Computed values

formula, symmetry, system, theory, remark, mean atomic volume [Å3/atom], measured
YbRuS₃, Pnma, -, r²SCAN, -, 18.0, -
MgCd4O5, I4/m, -2% uniaxial strain along [100], HSE, -, 12.4, -
TaSiGe, P3112, -0.8% uniaxial strain along [0001], HSE03, -, 15.1, -
YGe, P6₃/mmc, NiAs-type before relaxation, DFT-LDA, -, 24.1, -
VCu₂Ge, I4/mmm, -2% strain applied along the [110] axis, GGA-PBEsol, -, 12.6, -
ZrRhAl₅, P4/mmm, ε_biax = -0.8% in the (100) plane, DFT-LDA, -, 16.2, -
CoNi2Zn, P4/mmm, -, PET-OMat-S (machine-learned potential), -, 11.5, -
PdIn₂Br₄Cl₂, I4/mmm, -, GGA-PBEsol, -, 26.6, -
alpha′-Ag₃In, Pm3̄m, -, r²SCAN, -, 18.4, volume 17.79 Å³/atom (diffraction)
Zn₄SSe₂Te, Pmm2, 4 GPa, Stillinger-Weber (force field), -, 22.5, -
Ta₂Cr₃C₂N₃, P3m1, ε_biax = -0.75% in the (0001) plane, r²SCAN, -, 9.3, -
LuSc2InN4, P2/m, -, MACE-MPA-0 (machine-learned potential), -, 12.2, -
Ga2PSb, P3m1, P3m1 order with 12% unlike pairs, GGA-PBEsol, -, 24.2, -
AlB2-type TaB2, P6/mmm, -, MS2, -, 9.0, volume 8.90 Å³/atom (diffraction)
Co₃Au₂AgPb₂, Amm2, -, GGA-PBEsol, -, 17.6, -
C₄H₂₀Cl₆Ir₂O₆, P1̄, -3% strain applied along the [100] axis, PET-OMat-S+D3(BJ) (machine-learned potential), -, 10.8, -
AuCu₇, Fm3̄m, -, GGA-PBEsol, -, 12.2, -
VPSe, Immm, ε_biax = +1.5% in the (001) plane, PET-OMat-S (machine-learned potential), -, 15.6, -
RbTaI6, R-3m, -, r²SCAN, doubtful: it relaxed to a cell whose proportions differ from the given one's by over 8%, 44.8, -
Mn₆CN₂, P3̄1m, 5 GPa, DFT-LDA, doubtful: it relaxed to a cell whose proportions differ from the given one's by over 8%, 8.5, -
MnCo2Pt8, C2/m, -, GGA-PBEsol, -, 14.1, -
Ta₂SnTe₃S₃, Cm, -, rev-vdW-DF2, -, 24.8, -
Si₈Ge₃C₃Sn₂, Pm, 3 GPa, PET-MAD-S 1.6 (machine-learned potential), -, 17.4, -
Ga6P2AsSb3, P3m1, -, PET-MAD-S 1.6 (machine-learned potential), -, 24.9, -